Formula & Space group & Case & experiment & Method & Remark & Result \\
\hline
tetragonal Ga$_2$MoTi$_3$(110) surface & #123 & 9.0-Å-thick slab & - & DFT-r2SCAN & - & density of states within about 0.2 eV of the Fermi energy 0.890 states/eV per atom \\
cubic AuSn$_3$Ta$_{12}$ & #202 & - & - & DFT-PBEsol & - & mean atomic volume 18.0 Å3/atom \\
Y3MoC3 & Cmcm & neutral C vacancy (site 2 of 2), 28-atom cell & - & DFT-r2SCAN & - & max. displacement of host atoms 0.114 Å \\
Pt$_2$Hf$_3$Sc & - & (110) thin film, ~8 Å thick, indexed on the ordered crystal's axes, outermost Sc replaced by Y & - & DFT-r2SCAN & - & vacuum work function 3.10 eV \\
Cd2Zn2S3Se & R3m & - & - & DFT-r2SCAN & - & conduction-band effective mass 0.16 m_0 \\
tetragonal CdCu$_2$GeSe$_4$ & - & point defect As$_\text{Se}$, 1 out of 16 & undoped CdCu2GeSe4 (I-42m): band gap = 1.29 eV (300 K) & DFT-HSE06 & - & calculated max. energy gap near E$_F$ 0.607 eV; calculated E$_{gap}$ (HOMO-LUMO) 0.000 eV \\
tetragonal Rh$_2$YAs$_2$ & #129 & point defect Rh$_\text{i}^{0}$, 30-atom supercell, elemental reference states & - & r²SCAN-L & doubtful: it includes the strain energy of another functional's geometry & energy of formation 1.91 eV \\
hexagonal Na$_3$Ba$_3$PBi$_2$(10$\bar{1}$0) surface & #189 & 14.5-Å-thick slab & - & r²SCAN+SOC & doubtful: it includes the strain energy of another functional's geometry & γ$_{surf}$ 0.60 J m⁻² \\
Y4Zr3O12 & P-1 & - & - & DFT-r2SCAN & - & cell parameter a 6.323 Å; lattice constant b 6.372 Å; unit-cell edge length c 6.551 Å; ρ 5.409 g/cm3; average nearest-neighbor distance 2.120 Å; average distance from Zr to its 6 nearest neighbors 2.121 Å \\
tetragonal Ni$_4$FeMn$_5$ & #83 & - & - & DFT-r2SCAN & - & mean atomic volume 12.5 Å3/atom \\
Rh3NiGa2 & P4/mmm & (110) surface, 6.3 Å film & - & DFT-PBEsol & - & magnetization M 0.29 Bohr magnetons per atom \\
triclinic SnTiZr$_2$S$_2$Se$_6$ & #1 & - & - & rVV10 & - & mean atomic volume 25.2 Å3/atom \\
orthorhombic ZnCaSrAs$_2$ & #36 & - & - & DFT (LDA) & doubtful: it includes the strain energy of another functional's geometry & E$_{form}$ -1.02 eV/atom \\
RbNa4I5 & C2/m & (010) surface, 9.3 Å film & - & DFT-HSE06 & - & VBM depth below vacuum 6.22 eV \\
cubic Nb$_3$Ti & #225 & - & - & MACE-MPA-0 (machine-learned potential) & - & incompressibility 133 GPa \\
trigonal ordered Mg$_{0.5}$Zn$_{0.5}$MoN$_2$ & #164 & point defect V$_\text{Mo}^{0}$, 32-atom supercell, elemental reference states & - & DFT (LDA) & doubtful: it includes the strain energy of another functional's geometry & energy of formation 7.07 eV \\